First-principles data

[PBEsol] La2RuFeSi2 (P-4m2): density of states N(E) averaged over approximately E_F ± 0.2 eV = 0.821 states/eV per atom
[PBE] tetragonal WSi2 (I4/mmm): total DOS at the Fermi energy = 0.074 states/eV per atom, relative energy E_rel (reference: P6422 structure) = -68.43 meV atom⁻¹
[LDA] anhydrite (CaSO4) (Cmcm): theoretical direct band gap = 6.490 eV
[PET-MAD-S 1.6 (machine-learned potential)] FeNiB2 (Pmn21), +2.25% shear strain between [001] and [010]: energy difference ΔE with respect to the unstrained lattice = 1.345 meV atom⁻¹, shear stress = 2.571 GPa
[PET-OMat-S (machine-learned potential)] CsMnCl3 (R-3m), +3% uniaxial strain along [1-100] (remark: not the ground state): V/N = 29.7 A^3/atom; vs experimental value: unstrained CsMnCl3 (R-3m): volume = 27.94 Å³/atom (diffraction)
[PBE] Hf4TiCN4 (R3m), -4.5% biaxial strain in the (10-10) plane: density of states N(E) averaged over approximately E_F ± 0.2 eV = 0.252 states/eV per atom, energy difference ΔE with respect to the unstrained lattice = 81.33 meV atom⁻¹, direction-averaged in-plane stress σ_ip (positive for tension) = -26.90 GPa
[PBEsol] CrOCl, sheet: lowest q = 0 optical phonon frequency ν_opt (minus sign if imaginary) = 87.05 cm-1
[rigid-ion Morse (force field)] Zn2TiGeO6 (R3): V/N = 9.8 A^3/atom